Eu2ZnGe2OS6 in P-421m by r2SCAN+D4 -> lattice parameter a 9.330 Å, lattice parameter c 6.120 Å; vs measured: a = 9.397, c = 6.159 Å (powder XRD)
half-Heusler LuPtBi in F4̄3m, No. 216 by vdW-DF2 -> lattice parameter a 6.882 Å; vs measured: a = 6.586 Å (295 K, powder X-ray diffraction refinement)
hexagonal chromium disilicide by PBE -> lattice parameter a 4.407 Å, lattice parameter c 6.362 Å; vs measured: a = 4.428, c = 6.363 Å (hexagonal)
antimony arsenide (SbAs) in R3m, No. 160 by r2SCAN+rVV10 -> lattice parameter a 4.056 Å, lattice parameter c 10.891 Å; vs measured: a = 4.066, c = 10.889 Å (single crystal, 295 K, single-crystal X-ray diffraction)
cubic strontium dichloride by rVV10 -> lattice parameter a 6.984 Å; vs measured: a = 6.98 Å (C1 (fluorite or antifluorite type))
PGO (Pb₅Ge₃O₁₁) in P3, No. 143 by rev-vdW-DF2 -> lattice parameter a 10.295 Å, lattice parameter c 10.760 Å; vs measured: a = 10.19, c = 10.624 Å (ferroelectric, trigonal P3)
Co3Al2Si3O12 in Ia-3d by PBE0 -> lattice parameter a 11.448 Å; vs measured: a = 11.459 Å (diffraction)
Ir2 Nd1 in Fd3̄m, No. 227 by r²SCAN -> lattice parameter a 7.645 Å; vs measured: a = 7.605 Å (diffraction)
antimony sulfide bromide (SbSBr) in Pnma, No. 62 by vdW-DF3-opt2 -> lattice parameter a 8.219 Å, unit-cell parameter b 3.950 Å, lattice parameter c 9.761 Å; vs measured: a = 8.178, b = 3.934, c = 9.7 Å (diffraction, on the paper's own axes)
cubic Laves phase LaRh₂ by optB88-vdW -> lattice parameter a 7.693 Å; vs measured: a = 7.646 Å (C15, X-ray diffraction)
Tl2TeI6 in P21/c by PBE0 -> lattice parameter a 7.940 Å, unit-cell parameter b 8.756 Å, lattice parameter c 13.724 Å, crystallographic angle β 124.59 deg; vs measured: a = 7.765, b = 8.174, c = 13.756 Å (X-ray powder diffraction, on the paper's own axes)
dibarium titanate (Ba₂TiO₄) in P2₁/c, No. 14 by AM05 -> lattice parameter a 6.137 Å, unit-cell parameter b 7.645 Å, lattice parameter c 11.814 Å, crystallographic angle β 117.33 deg